AgAu<sub>2</sub>Sc<sub>3</sub>O<sub>6</sub> (C2/m, No. 12) was studied in hybrid DFT (HSE06), where its computed bandgap energy equals 3.2 eV.
MnCo5Pt4 (P21/m) was studied in DFT (r2SCAN), where its computed bandgap energy equals 0.0 eV.
Within hybrid DFT (HSE06), TlDy15O23(O2) (P1) (remark: 4f levels left out) is found to have a computed bandgap energy of 4.1 eV.
ordered Cd<sub>0.5</sub>Zn<sub>0.5</sub>Se<sub>0.5</sub>S<sub>0.5</sub> (Pca2<sub>1</sub>, No. 29) was studied in DFT (r2SCAN), where its computed bandgap energy equals 1.7 eV. As measured, Cd0.5Zn0.5Se0.5S0.5 (wurtzite, P63mc) has a band gap of 2.43 eV (film, 300 K, optical transmission).
Ga<sub>2</sub>S<sub>3</sub> (gallium sesquisulfide) (Imm2, No. 44) was studied in DD-r2SCANH with spin-orbit coupling, where its computed bandgap energy equals 3.8 eV. Experiment gives Ga2S3 (monoclinic, Cc) a band gap of 3.05 eV (single crystal, 300 K, thermoreflectance).
Na3ScGe2Se6 (P312) was studied in hybrid DFT (HSE06), where its computed bandgap energy equals 2.7 eV.
Within hybrid DFT (HSE06), NaGeS<sub>2</sub> (P-1, No. 2) is found to have a computed bandgap energy of 2.9 eV.
Mn<sub>9</sub>Al (P2<sub>1</sub>, No. 4) was studied in DFT (r2SCAN), where its computed bandgap energy equals 0.0 eV.
Ti<sub>2</sub>VCrSi<sub>8</sub> (P3<sub>2</sub>21, No. 154) was studied in DFT (r2SCAN), where its computed bandgap energy equals 0.0 eV.
Within r2SCAN+rVV10, CoZr<sub>16</sub>Br<sub>31</sub> (R3m, No. 160) is found to have a computed bandgap energy of 0.6 eV.
ZnHf(BO<sub>3</sub>)<sub>2</sub> (R-3, No. 148) was studied in hybrid DFT (HSE06), where its computed bandgap energy equals 6.6 eV.
Within hybrid DFT (HSE06), SrMnHf<sub>2</sub>S<sub>6</sub> (C2/m, No. 12) is found to have a computed bandgap energy of 2.1 eV.
Within hybrid DFT (HSE06), PtSeS (P3m1, No. 156) is found to have a computed bandgap energy of 0.6 eV.
Within r2SCAN+rVV10, InSb<sub>2</sub>Se<sub>3</sub>S<sub>3</sub> (P2/m, No. 10) is found to have a computed bandgap energy of 0.0 eV.
KLaSiO<sub>4</sub> (P2<sub>1</sub>/c, No. 14) was studied in hybrid DFT (HSE06), where its computed bandgap energy equals 6.5 eV.
CaAgSF (Pccm, No. 49) was studied in hybrid DFT (HSE06), where its computed bandgap energy equals 3.0 eV.
NaDyTi2O6 (Pmn21) was studied in hybrid DFT (HSE06) (remark: 4f levels left out), where its computed bandgap energy equals 4.1 eV.
Ba<sub>2</sub>AsF (R-3m, No. 166) was studied in HSE06+D3, where its computed bandgap energy equals 1.6 eV.
Within r2SCAN+rVV10, RbPrF<sub>4</sub> (Pnma, No. 62) (remark: 4f levels left out) is found to have a computed bandgap energy of 7.8 eV.
Zn<sub>8</sub>Sc<sub>3</sub>Ti<sub>10</sub>Ta<sub>3</sub>O<sub>40</sub> (Pm, No. 6) was studied in hybrid DFT (HSE06), where its computed bandgap energy equals 4.2 eV.
KBa<sub>2</sub>CrTa<sub>2</sub>O<sub>9</sub> (P-3m1, No. 164) was studied in hybrid DFT (HSE06), where its computed bandgap energy equals 4.1 eV.
Within G0W0 with spin-orbit coupling, CdSeS (Pca2<sub>1</sub>, No. 29) is found to have a computed bandgap energy of 2.0 eV.
Within hybrid DFT (HSE06), BeZnP4 (P41) is found to have a computed bandgap energy of 1.9 eV.
Rb2TeO4 (C2/m) was studied in hybrid DFT (HSE06), where its computed bandgap energy equals 4.7 eV.
NaBiTeS (P4/nmm, No. 129) was studied in hybrid DFT (HSE06), where its computed bandgap energy equals 1.1 eV.
Y7TiGeW7O32 (P1) was studied in r2SCAN+U, where its computed bandgap energy equals 1.4 eV.
Within DD-r2SCANH, Si<sub>3</sub>B<sub>2</sub>N<sub>6</sub> (I-43m, No. 217) is found to have a computed bandgap energy of 6.4 eV.
LaGdO<sub>3</sub> (lanthanum gadolinium oxide) (Pnma, No. 62) was studied in hybrid DFT (HSE06), where its computed bandgap energy equals 6.1 eV.
Within G0W0 with spin-orbit coupling, MgBeTe<sub>2</sub> (I-42d, No. 122) is found to have a computed bandgap energy of 3.3 eV.
Within DFT (r2SCAN), Ba<sub>8</sub>AuTa<sub>15</sub>O<sub>24</sub>(PO<sub>4</sub>)<sub>16</sub> (R3, No. 146) is found to have a computed bandgap energy of 1.9 eV.
Within hybrid DFT (HSE06), La<sub>6</sub>Ac<sub>2</sub>O<sub>10</sub>NF (P2/m, No. 10) is found to have a computed bandgap energy of 3.5 eV.
Within hybrid DFT (HSE06), Mn<sub>2</sub>GeO<sub>6</sub> (Pbcn, No. 60) is found to have a computed bandgap energy of 3.0 eV.